With r2SCAN, we obtain for Ta3Ni (Pm-3n, #223) a V/N of 16.2 A^3/atom.
Calculations on HfZrMoRh (P4mm, #99) (at a pressure of 3 GPa) with LDA yield a V/N of 16.7 A^3/atom.
With r2SCAN+rVV10, we obtain for TiVN2 (C2/m, #12) a V/N of 9.0 A^3/atom.
With TM, we obtain for YAgGe2S4 (P2/m, #10) a V/N of 20.2 A^3/atom.
With LDA, we obtain for Ru (Fm-3m) a V/N of 13.1 A^3/atom. Experiment gives Ru (P63/mmc) a volume of 13.55 Å³/atom (diffraction).
With LDA, we obtain for Sr2CaPbTe4 (P2/m, #10) a V/N of 33.4 A^3/atom.
With rMS-RPBEl, we obtain for BaSrTe2O6 (R-3) a V/N of 20.6 A^3/atom.
Calculations on V5Ni (Cmmm, #65) with HISS yield a V/N of 12.5 A^3/atom.
Calculations on NaCd2ScSe3S (Cm, #8) with r2SCAN+rVV10 yield a V/N of 28.1 A^3/atom.
With r2SCAN+D3(BJ)-ATM+SOC, we obtain for AcAlF6 (R-3m, #166) (at a pressure of 8 GPa) a V/N of 11.4 A^3/atom.
Calculations on In2GeS (I-42d) with HSE06 yield a V/N of 27.9 A^3/atom.
With PET-OMat-S+D3(BJ) (machine-learned potential), we obtain for HfTiSi2O8 (I-4m2) a V/N of 10.3 A^3/atom.
With r2SCAN, we obtain for BeZn3Se2Te2 (Pmm2, #25) a V/N of 24.1 A^3/atom.
Calculations on B5N2P2As (R3m) with r2SCAN+SOC yield a V/N of 9.8 A^3/atom.
Calculations on PtPd2In (P4/mmm, #123) with r2SCAN+SOC yield a V/N of 16.0 A^3/atom.
With HSE06, we obtain for SrCaMgAsSb (Cmc21, #36) a V/N of 29.6 A^3/atom.
Calculations on HfLi (P4/nmm) with AM05 yield a V/N of 20.6 A^3/atom.
Calculations on Na2CdSnS4 (I-4, #82) with SCAN+rVV10 yield a V/N of 25.8 A^3/atom.
With optPBE-vdW, we obtain for SrCaPtAu (C2, #5) a V/N of 26.4 A^3/atom.
With r2SCAN, we obtain for Ca2AlGaTa2O10 (C2) a V/N of 12.8 A^3/atom.
Calculations on Ti2Ge (I4/mmm) with vdW-DF2 yield a V/N of 17.3 A^3/atom.
Calculations on KSrBiI6 (P312, #149) with r2SCAN+SOC yield a V/N of 49.0 A^3/atom.
With PET-OMAD-S (machine-learned potential), we obtain for Y2GeS (R-3m) a V/N of 22.6 A^3/atom.
Calculations on Hf2S (P63/mmc, #194) with AM05 yield a V/N of 18.8 A^3/atom.